RhCs4O4 (space group I4/m, #87) was studied in SCAN+rVV10 (remark: not the ground state; doubtful: it includes the strain energy of another functional's geometry), where its ΔHf equals -1.4 eV/atom.
Within HSE06, K2N2F (space group C2/m, #12) (remark: doubtful: it includes the strain energy of another functional's geometry) is found to have a ΔHf of -1.1 eV/atom.
Y8FeSb3Te3Se (space group R-3m) was studied in r²SCAN, where its ΔHf equals -1.2 eV/atom.
SnInCu (space group P4/nmm, #129) was studied in r²SCAN, where its ΔHf equals 0.0 eV/atom.
PtIr5Mo2 (space group Amm2, #38) was studied in OFR2, where its ΔHf equals -0.3 eV/atom.
Within SevenNet-0 (machine-learned potential), Magnéli phase Ti8O15 is found to have a ΔHf of -3.1 eV/atom. Measurements on it find a formation enthalpy of -7105 kJ/mol (298 K).
cubic Y2O3 (space group Ia-3) was studied in SOGGA (remark: doubtful: it includes the strain energy of another functional's geometry), where its ΔHf equals -3.6 eV/atom. Experiment gives Y2O3 (Ia-3) a formation enthalpy of -1905 kJ/mol, or -3.949 eV/atom (cubic, thermochemical tables).
Within LDA, Ag12In2Sn (space group I4/m) (remark: doubtful: it includes the strain energy of another functional's geometry) is found to have a ΔHf of 0.0 eV/atom.